DFT results

Experiment gives Au3Cu (Pm-3m) a volume of 15.76 Å³/atom (diffraction). Within PET-MAD-S 1.6 (machine-learned potential), Au₃Cu (space group I4/mmm, no. 139) is found to have an atomic volume of 16.3 A^3/atom.
Within HSE06, TaNb₂Mn (space group Immm, no. 71) is found to have an atomic volume of 16.1 A^3/atom.
When LaCoO3 (Pm-3m) is measured, the volume is 11.15 Å³/atom (diffraction). LaCoO₃ (space group Imma, no. 74) was studied in r2SCAN, where its atomic volume equals 11.0 A^3/atom.
Ba2CuAuO4 (space group P4/mmm) (-3% biaxial strain in the (100) plane) was studied in HSE06, where its atomic volume equals 16.2 A^3/atom.
NaLiCdO₂ (space group P3m1, no. 156) was studied in PBEsol, where its atomic volume equals 12.4 A^3/atom.
Experiment gives unstrained SiO2 (P3221) a volume of 13.03 Å³/atom (diffraction). α-quartz SiO2 (space group P3221) (-1% biaxial strain in the (0001) plane) was studied in r2SCAN, where its atomic volume equals 12.4 A^3/atom.
Within HSE06, MoRhAg (space group Imm2) is found to have an atomic volume of 15.0 A^3/atom.
Within LDA, CaAuZn₂Si (space group I4mm, no. 107) (uniaxial [100] strain of -3.6%) is found to have an atomic volume of 17.4 A^3/atom.